Computed values

SrCa₂Pd₂ (P4/mbm)
functional: r2SCAN
density of states within about 0.4 eV of the Fermi level: 0.409 states/eV per atom

YLu₃S₄Te₂ (C2)
functional: r2SCAN
hole mass (harmonic mean over directions): 0.349 m_e
shear modulus (Hill average): 27.54 GPa
Young's modulus (Hill average): 70.32 GPa
energy of mixing from Lu2S2Te and Y2S2Te in the Immm structure: 1.330 meV/atom
Poisson's ratio (Hill average): 0.277
longitudinal speed of sound in a polycrystal: 3.935 km/s

RuCuZn2 (Fm-3m)
functional: PBEsol
volume: 12.7 Å³/atom

ordered Zr₀.₅Ti₀.₅O₂ (P2/c)
functional: LAK
calculated widest gap near the Fermi level: 3.591 eV
calculated gap between filled and empty levels: 3.591 eV
lab value: Zr0.5Ti0.5O2 (alloy, Pbcn): band gap 3.65 eV (diffuse reflectance at room temperature)

MoGaO4 (I41md), (110) surface, 6.9 Å film
functional: HSE06
ionization potential: 6.20 eV

Ti₂TaNbC₄ (R-3m), neutral antisite titanium on the tantalum sublattice (Ti_Ta), supercell size: 32 atoms
functional: BEEF-vdW
density of states within about 0.4 eV of the Fermi level: 0.304 states/eV per atom

TiMoNi₄Si₉ (Cm), copper-on-nickel substitution (Cu_Ni) (site 4 of 4), 1/12 substitution
functional: r2SCAN
lattice constant a: 6.563 Å
lattice constant b: 3.788 Å
lattice constant c: 17.09 Å
mean distance from the doped site to its 8 nearest neighbours: 2.397 Å
change in volume per atom: 0.802 %

LiSiGeAs3 (Cc)
functional: HISS+SOC
calculated band gap: 0.75 eV

ordered Hf₁.₅Zr₀.₅Mn (P4/mmm)
functional: r2SCAN
density of states within about 0.4 eV of the Fermi level: 1.222 states/eV per atom

Zr₃RhGa₅ (P31m), neutral interstitial rhodium (Rhᵢ), supercell size: 27 atoms
functional: HSE06
density of states within about 0.4 eV of the Fermi level: 0.294 states/eV per atom

CsBrF₆ (cesium hexafluorobromate) (R-3m), (11-20) surface plane, t_film = 14.4 Å
functional: HSE06
calculated smallest direct gap: 4.781 eV

MoNi₄Pd₂Zn (P-4m2)
functional: r2SCAN
density: 10.13 g/cm³
mean distance to the nearest neighbour: 2.578 Å
mean distance from Pd to its 12 nearest neighbours: 2.604 Å
mean distance from Ni to its 12 nearest neighbours: 2.604 Å

Ta₇W₅ (Cmmm)
functional: SG4
density of states within about 0.4 eV of the Fermi level: 0.823 states/eV per atom

VNCl4 (P-1), Si substituting for N, 1 in 6
functional: optB88-vdW
calculated gap between filled and empty levels: 0.055 eV

Mg₂PbF₆ (P-31m), neutral interstitial magnesium (Mgᵢ), supercell size: 27 atoms
functional: HSE06
calculated widest gap near the Fermi level: 4.309 eV
calculated gap between filled and empty levels: 1.972 eV

8H-SiC (P63mc), Pd substituting for Si (site 1 of 4), 12.5% Pd
functional: WC
remark: doubtful
net spin moment of the cell: 0.272 μB
largest spin moment on one atom: 0.088 μB